Calculated properties

Calculations on chlorine substituting for selenium (site 1 of 3) in a sheet of HfSSe (sublattice concentration 1/9) with LDA yield a lattice parameter along the a axis of 3.602 Å, a b-axis length of 18.73 Å, a vertical height h between the lowest and highest atoms of 3.250 Å, a ⟨d_NN⟩ (dopant site, 3-fold coordination) of 2.632 Å and an areal strain based on area per atom of -1.183 %.
Calculations on Hf3TiSe8 (C2/m) with PBE+D3(BJ) yield a lattice parameter along the a axis of 12.02 Å, a b-axis length of 7.329 Å, a lattice constant c of 8.743 Å, a volumetric mass density of 7.214 g/cm³, a conventional unit cell angle β of 133.4 deg and a mean layer spacing of 6.011 Å.
With PBE, we obtain for PdAs2 (Pa-3) a lattice parameter along the a axis of 6.074 Å. Measurements on it find a = 5.983 Å (X-ray diffraction).
With r2SCAN, we obtain for Ge a lattice parameter along the a axis of 5.674 Å. Experimentally, it has a = 5.658 Å (cubic).
With PBE+D3(BJ), we obtain for TaSnTe4 (P2/m) a lattice parameter along the a axis of 6.279 Å, a b-axis length of 3.768 Å, a lattice constant c of 7.429 Å, a volumetric mass density of 7.668 g/cm³, a mean NN distance of 2.819 Å and a conventional unit cell angle β of 93.43 deg.
With PBEsol, we obtain for indium substituting for rhodium in RhPtO4 (Cmmm) (sublattice concentration 1/4) a lattice parameter along the a axis of 6.389 Å, a b-axis length of 6.442 Å, a lattice constant c of 3.162 Å, a ⟨d_NN⟩ (dopant site, 6-fold coordination) of 2.078 Å and an atomic volume change ΔΩ/Ω_0 of 2.917 %.
With PBE, we obtain for phosphorus substituting for carbon in Cr4GaAlC2 (P-6m2) (with 12.5% phosphorus) (remark: doubtful) a lattice parameter along the a axis of 2.903 Å, a lattice constant c of 12.65 Å, a ⟨d_NN⟩ (dopant site, 6-fold coordination) of 2.161 Å and an atomic volume change ΔΩ/Ω_0 of 3.892 %.
Calculations on WMo2S4Se2 (P3m1) with rev-vdW-DF2 yield a lattice parameter along the a axis of 3.215 Å and a lattice constant c of 18.81 Å.